Calculated properties

r²SCAN gives TiNbB4 in P6/mmm an electrical resistivity due to phonon scattering at 300 K in the direction of highest conductivity, calculated with r²SCAN of 5.79 μΩ·cm, a ratio of the largest to the smallest principal resistivity calculated with r2SCAN of 1.06, a phonon-limited resistivity at 77 K from the Ziman formula (r2SCAN) of 0.28 μΩ·cm, a temperature coefficient of the phonon-limited resistivity at 300 K in r2SCAN of 0.50 % per K, a Drude mean free time of electrons at 300 K from the r2SCAN functional of 18.0 fs and a Drude plasma frequency calculated with r2SCAN of 6.79 eV.
Boltzmann equation in r²SCAN+rVV10 gives CdGaSbSe in R3m (temperature: 300, grain: 50) a mean κ_lat at T = 300 K obtained by solving the phonon Boltzmann equation with r2SCAN force constants of 8.57 W/m·K and a lattice thermal conductivity at 300 K for a grain size of 50 nm (dispersion-corrected r2SCAN) of 3.4 W/m·K.
r²SCAN+rVV10 gives BaH2 in #129 a crystallographic density D_x of 4.19 g cm⁻³, an energy above the lowest-energy combination of other phases of 24 meV/atom and a crystal binding energy relative to isolated atoms of 2.94 eV per atom. As measured, BaH2 (distorted PbCl2 type, Pnma) has a density of 4.15 g/cm³.
isotropic Eliashberg theory in PBEsol predicts that Al2TiLi4 in #139 has a T_c (isotropic Migdal–Eliashberg) of 0.0 K.
r²SCAN+rVV10 predicts that R-Nb2O5 has a mean atomic volume of 13.9 Å³ per atom. Measurements on Nb2O5 (C2/m) find a volume of 14.64 Å³/atom (diffraction).
r²SCAN predicts that akimotoite (MgSiO3) in R-3 has an electronic dielectric constant of 3.00, a lowest zone-center optical phonon frequency of 289 1/cm and a wavenumber of the highest vibrational mode at the Brillouin zone center with TO–LO splitting of 949 1/cm. When MgSiO3 (Pbca) is measured, the electronic permittivity is 2.76 (along a, 60 K, polarised infrared reflectance).
r²SCAN gives ZnHgGeS4 in #82 a ΔE_f of -0.51 eV per atom.
DD-RSH-CAM with spin-orbit coupling gives KICl4 in I4/mcm a theoretical E_gap of 4.67 eV.
HSE06 gives Cs2RbBiF6 in Fm-3m a theoretical E_gap of 6.10 eV.
r²SCAN predicts that MgCu3S8 in #4 (wavelength: 633, thickness: 10) has a difference in %R between polarizations (λ = 633 nm) of 5 points, an average 400–700 nm optical absorption per particle volume for a small spherical nanoparticle in water of 9.2 μm² per μm³, an average 700–1350 nm optical absorption per particle volume for a small spherical nanoparticle in water of 25.2 μm² per μm³ and a mean interband contribution to Im ε between 800 and 2500 nm of 14.5.
r²SCAN gives Mg2Si in P-62m a ΔE_f of -0.11 eV per atom. In experiments on Mg2Si (Fm-3m), the formation enthalpy is -67 kJ/mol.
HSE06 predicts that HgTlI in #129 has a mean atomic volume of 46.5 Å³ per atom.
r²SCAN predicts that Ni2PrSi2 in #139 has a ρ(300 K) of 19.2 μΩ·cm.
r²SCAN predicts that Cu2CaSi2 in #139 has a ρ(300 K) of 8.5 μΩ·cm.
r²SCAN with independent particles and vdW-DF-cx's gap, where absorption reaches 1 per μm gives ordered In0.25Ga0.75Se0.75S0.25 in #156 an absorption onset (α = 1 μm⁻¹) of 1.34 eV.
r²SCAN+D4 gives C4H5O2N3 in P1 a ΔE_f of -0.10 eV per atom.
GGA-PBEsol predicts that BeMgSi in #129 has a resistivity of a square wire of width 8 nm at 300 K of 44.0 μΩ·cm.
r²SCAN+D4 predicts that AuCu3I4 in #215 has a net magnetization of 0.00 μB/atom.
HSE06 gives TaKSe2 in #194 a theoretical E_g (direct) of 1.39 eV and a crystallographic density D_x of 7.00 g cm⁻³.
r²SCAN predicts that SnGd2O2Br4 in #164 has a theoretical E_gap of 2.46 eV.
HSE06 predicts that Ca2ZrTiO6 in R3 has a theoretical E_g (direct) of 5.67 eV.
a calculation of effective masses (r²SCAN on HSE06's structure, without spin-orbit coupling) predicts that ScSbO4 in I41md has a mean hole effective mass m_h* of 1.89 m0, a DOS effective mass of electrons m_de of 0.38 m0, an effective electron mass m_n* in the direction of lowest mass of 0.33 m0, a heaviest principal electron mass of 0.42 m0, an energy of the next band above the CBM at the same k-point, relative to the CBM of 1.78 eV and a hole DOS mass of 1.83 m0.
a learned potential, quasi-harmonic to first order, on a structure that the potential relaxed and DFT didn't gives BeAuSc in #62 a MLIP-predicted c-axis CTE at 300 K of 15.2 10⁻⁶/K.
GGA-PBEsol predicts that ErSc3O6 in Pcca (remark: 4f moments left out) has a net magnetization of 0.00 μB/atom.